ZrMoS₄ (space group #8), two-dimensional (2D) nanosheet, 1L; PBE+D3(BJ); formation energy: -1.03 eV per atom
Cr₂Si₂Te₅S, two-dimensional (2D) nanosheet; DFT-PBE; formation energy: -0.23 eV per atom
InGaAlP3 (space group Imm2); SevenNet-l3i5 (machine-learned potential); formation energy: -0.42 eV per atom
SnGe₃Si₈ (space group #5); PET-OMAD-S (machine-learned potential); formation energy: 0.05 eV per atom
Mg3Al2N4 (space group C2/c); PET-OMAD-S+D3(BJ) (machine-learned potential); formation energy: -1.14 eV per atom
Pt3IrSi4 (space group Cm); DFT-PBEsol; formation energy: -0.77 eV per atom
ordered Sn₀.₁₂₅Si₀.₃₇₅Ge₀.₅ (space group #215); DFT-PBE; formation energy: 0.07 eV per atom
Ba₂WTeO₈ (space group #82); DFT-PBE (remark: doubtful: it includes the strain energy of another functional's geometry); formation energy: -2.13 eV per atom
YVO₄ (space group #141); DFT (LDA); formation energy: -3.33 eV per atom
YAlTaNbO8 (space group P2); DFT-PBEsol (remark: doubtful: it includes the strain energy of another functional's geometry); formation energy: -3.08 eV per atom
Heusler Co2MnSi (space group Fm-3m); DFT (LDA); formation energy: -0.43 eV per atom; vs experiment: formation enthalpy = -169 kJ/mol, or -0.439 eV per atom (at 298 K, by direct synthesis calorimetry)
Co₂Au₂In₃Al₃ (space group #6); DFT-PBE; formation energy: -0.20 eV per atom
HfZrTi₂Nb₂N₆ (space group #5); SCAN (remark: doubtful: it includes the strain energy of another functional's geometry); formation energy: -1.70 eV per atom
Rb₂NaAgTi₂O₆ (space group #5); DFT (LDA) (remark: doubtful: it includes the strain energy of another functional's geometry); formation energy: -2.44 eV per atom
Cs₂AgAuI₃Cl₃ (space group #42); DFT (LDA) (remark: doubtful: it includes the strain energy of another functional's geometry); formation energy: -1.07 eV per atom
SiGe2N4 (space group Fd-3m); PET-MAD-S 1.6 (machine-learned potential); formation energy: -0.37 eV per atom